Task: estimate the r²SCAN+D3(BJ)-ATM result for the (11-20) surface of In4P3As (P3m1) (4.2 Å film).
Answer: valence band maximum below the vacuum level 5.74 eV

Q: What does PET-OMat-S (machine-learned potential) give for the (100) surface of Fe4Co4Ni5 (I4/m) (13.4 Å film)?
A: The surface energy per unit area is 2.58 J m-2.

Q: What does PBEsol give for Ge replacing Sb (5-fold site) in USb2 (P4/nmm, no. 129) (1 in every 16 substituted)?
A: The cell parameter a is 4.241 angstrom, the cell length c is 8.444 angstrom, the ⟨d_NN⟩ (dopant site, 5-fold coordination) is 3.029 angstrom and the relative change in mean atomic volume is -1.395 %.

As measured, undoped ScCuO2 (3-layer polytype, R-3m) has an optical gap of 3.88 eV (powder, UV-vis absorption spectra).
Task: estimate the HSE06 result for In substituting for Sc in delafossite ScCuO2 (R-3m) (14.3% In).
Answer: calculated largest spacing between adjacent energy levels near the Fermi level 3.596 eV and calculated energy of the lowest unoccupied state relative to the highest occupied state 3.596 eV

Q: What does r²SCAN give for Cd replacing Au (next to 7 Ag, 3 Au and 2 Sn) in Au5Ag5Sn2 (C2/m, no. 12) (1 in every 15 substituted)?
A: The substitution energy E_sub is -0.02 eV.

Task: estimate the r²SCAN+SOC result for Sr2Pd3ZnSi4 (C222, no. 21).
Answer: N(E) within ~0.4 eV of E_F 0.384 states/eV per atom

Q: What does MS-B86bl give for Cd replacing In (site 2 of 3) in Ag2In5 (I4/mmm, no. 139) (1 in every 25 substituted) (remark: doubtful: it includes the strain energy of another functional's geometry)?
A: The substitution energy E_sub is 0.01 eV.

Task: estimate the HSE06+D3 result for a two-dimensional (2D) nanosheet of BSe (Fmm2, no. 42) (4L).
Answer: calculated bandgap 3.03 eV

Q: What does sX-LDA give for KYTe2 (R-3m, no. 166)?
A: The calculated bandgap is 1.69 eV.

Q: What does HISS give for a (010) surface slab of CaPb2Te3 (around 10 angstroms thick, outermost calcium swapped out for barium)?
A: The calculated bandgap is 1.60 eV.

Task: estimate the PET-OMat-S (machine-learned potential) result for YCuSe2 (P2/m, no. 10).
Answer: volume 23.3 Å^3/atom

Task: estimate the r²SCAN+D4 result for neutral interstitial O in B6PAs3Sb2 (P3m1, no. 156) (48-atom cell, μ_i = μ_i(pure element)) (remark: doubtful: it includes the strain energy of another functional's geometry).
Answer: defect formation enthalpy ΔH_f -2.06 eV